First-principles data

| Formula | Symmetry | Case | Method | Computed band gap E$_g$ [eV] | observed |
|---|---|---|---|---|---|
| Ga$_4$PAs$_3$ | Pm | pressure: 0.5 GPa | DFT-PBEsol | 0.72 | Ga4PAs3 (alloy, F-43m): band gap = 1.72 eV (film, photoluminescence) |
| SnGe$_5$Se$_2$Te$_4$ | Cm | uniaxially strained by +2% along [001], zero transverse strain | HSE06@PBE | 0.74 | - |
| pyrochlore cadmium pyroantimonate | - | - | DFT (LDA) | 0.30 | - |
| NiCuAl$_2$ | P4/mmm | biaxial ε$_∥$ = -3%, (110) plane | DFT-PBE | 0.00 | - |
| CdZn$_4$Se$_5$ | R3m | biaxial ε$_∥$ = -0.5%, (0001) plane | WC | 0.94 | Cd0.2Zn0.8Se (alloy, zincblende, F-43m): band gap = 2.37 eV (film, 300 K, spectroscopic ellipsometry) |
| MgZn$_5$S$_6$ | Cm | pressure: 2 GPa | PBE0@PBE | 4.20 | - |
| LiBaLaHf$_3$O$_9$ | P3m1 | - | HSE06@PBE | 5.82 | - |
| SnSi$_4$C$_5$ | P3m1 | biaxial ε$_∥$ = -1.2%, (0001) plane | hybrid DFT (HSE06) | 1.33 | - |
| AlB$_3$N$_3$P | Pmm2 | pressure: 3 GPa | GFN1-xTB (tight binding) | 0.69 | - |
| Mg4SeTe3 | P3m1 | -1% biaxial strain in the (0001) plane | HSE06@PBE | 2.68 | - |
| ScBa$_2$TaO$_6$ | P4/mmm | P4/mmm configuration, 67% heteroatomic pairs | DFT (r2SCAN) | 3.40 | ScBa2TaO6 (Fm-3m): band gap = 4.66 eV (powder, diffuse reflectance) |
| SrVAs$_2$ | P2$_1$/c | - | DFT-PBEsol | 0.00 | - |